PBEsol gives orthorhombic ordered PtPdGe0.5Sn0.5 (space group Pmmm) a crystallographic density Dx of 12.49 g cm⁻³, an avg. NN distance rNN of 2.533 Å, a cell length a of 3.941 Å, a unit-cell parameter b of 3.980 Å, a unit cell dimension c of 6.733 Å and a mean bond length between the Sn site and its 8 nearest neighbours of 2.704 Å. WC gives TaMoRe2 (space group P2/m) an electronic DOS in a window of about ±0.2 eV centered on the Fermi energy of 0.792 states/eV per atom and a mean Fermi velocity ⟨vF⟩ of 5.348 10⁵ m/s. r²SCAN predicts that orthorhombic Al3 Cu2 Ir1 (space group Cmmm) has a volume of 13.1 Å³ per atom. LDA gives orthorhombic ordered AgTa0.5Nb0.5O3 (space group Amm2) a computed band gap Eg of 1.15 eV. PBE predicts that hexagonal Hf1 N2 V1 (space group P-6m2) has a ΔHf of -1.18 eV per atom. PET-OMAD-S (machine-learned potential) predicts that monoclinic As3 Ga6 P1 Sb2 (space group Cm) has a volume of 20.4 Å³ per atom. LDA predicts that wurtzite lithium chloride (+3% shear strain between [0001] and [11-20]) has a min. optical phonon freq. at Γ (imag. as negative) of 77.89 cm^-1. PBEsol0 gives rhombohedral Be3 Se4 Zn1 (space group R3m) (on the lattice of Be3ZnS4) a computed band gap Eg of 2.98 eV. PBEsol gives orthorhombic ordered ZnSe0.75Te0.25 (space group Pmm2) a crystallographic density Dx of 5.477 g cm⁻³, an avg. NN distance rNN of 2.466 Å, a cell length a of 4.069 Å, a unit-cell parameter b of 8.139 Å, a unit cell dimension c of 5.731 Å and a mean bond length between the Zn site and its 4 nearest neighbours of 2.490 Å. PBE predicts that NiAs-type titanium monosulphide has a crystallographic density Dx of 4.461 g cm⁻³, an avg. NN distance rNN of 2.481 Å, a cell length a of 3.259 Å, a unit cell dimension c of 6.470 Å and a mean bond length between the S site and its 6 nearest neighbours of 2.481 Å. When TiS (P63/mmc) is measured, the density is 4.46 g/cm³ (hexagonal, theoretical density) and a = 3.3, c = 6.44 Å (NiAs type, low-temperature form). MACE-MPA-0 (machine-learned potential) predicts that cubic Ga1 Ni4 Si3 V4 (space group P-43m) has a volume of 13.8 Å³ per atom. LDA predicts that simple cubic arsenic has an electronic DOS in a window of about ±0.2 eV centered on the Fermi energy of 0.414 states/eV per atom, a mean Fermi velocity ⟨vF⟩ of 16.06 10⁵ m/s, a Voigt–Reuss–Hill shear modulus of 42.95 GPa, a VRH Young's modulus of 111.9 GPa, an elastic stiffness constant C11 of 206.8 GPa and an elastic stiffness constant C12 of 38.20 GPa. In experiments on As (R-3m), the Young's modulus is 75.8 GPa. PBE+D3 predicts that PbSnCl6 (space group R3) has an electron band mass of 1.52 m_e. PBE gives a two-dimensional (2D) nanosheet of Bi1 Sb1 Te3 (-1% biaxial strain in its plane) a hole eff. mass (directional harmonic avg.) of 0.258 m_e. HSEsol gives tetragonal yttrium orthoniobate (YNbO4) (space group P-4m2) a computed direct gap Eg,dir of 3.407 eV. In the lab, YNbO4 (C2/c) shows a band gap of 4.1 eV (powder, absorption edge and luminescence excitation). PBEsol gives hexagonal InGaO3 (space group P63/mmc) (at 6 GPa) a cell length a of 3.297 Å, a unit cell dimension c of 11.93 Å, a crystallographic density Dx of 6.875 g cm⁻³, an avg. NN distance rNN of 1.972 Å, a shortest Ga–X distance (X in the first shell) of 1.903 Å and a longest Ga–neighbour distance in the first coordination sphere of 1.940 Å. Measurements on InGaO3 (P63/mmc) at ambient pressure find a = 3.31, c = 12.039 Å (diffraction). PBE gives orthorhombic Co7 P5 Sb2 (space group Cmc21) a cell length a of 23.67 Å, a unit-cell parameter b of 6.129 Å and a unit cell dimension c of 5.124 Å. PBEsol predicts that rhombohedral Co1 Ru1 (space group R-3m) (remark: not the ground state) has a crystallographic density Dx of 11.16 g cm⁻³, an avg. NN distance rNN of 2.545 Å, a cell length a of 2.581 Å, a unit cell dimension c of 12.38 Å and a mean bond length between the Ru site and its 12 nearest neighbours of 2.563 Å. PBEsol gives hexagonal Ni1 Pd1 (space group P-6m2) a crystallographic density Dx of 10.75 g cm⁻³, an avg. NN distance rNN of 2.590 Å, a cell length a of 2.657 Å, a unit cell dimension c of 4.174 Å and a mean bond length between the Ni site and its 12 nearest neighbours of 2.623 Å. PBEsol predicts that CeSnO4 (space group C2/c) has a hole eff. mass (directional harmonic avg.) of 1.999 m_e. optB88-vdW gives rhombohedral Au1 Mn2 Ni4 Si1 (space group R-3m) an electronic DOS in a window of about ±0.2 eV centered on the Fermi energy of 0.688 states/eV per atom, a spin polarization near the Fermi level of -26.60 % and a largest atomic spin magnetic moment of 3.266 Bohr magnetons. PET-MAD-S 1.6 (machine-learned potential) gives trigonal Ca2 Cl1 Sb1 (space group P3m1) a ΔHf of -1.72 eV per atom. r²SCAN predicts that monoclinic N3 Ru2 Ta4 (space group C2/m) (+1.5% biaxial strain in the (001) plane) has an electronic DOS in a window of about ±0.2 eV centered on the Fermi energy of 0.533 states/eV per atom, an energy difference ΔE with respect to the unstrained lattice of 6.784 meV per atom and a mean in-plane stress (negative in compression) of 5.988 GPa. PET-OMAD-S (machine-learned potential) gives cubic Al1 Zr3 (space group Pm-3n) (on the lattice of Nb3Al) an incompressibility of 185 GPa.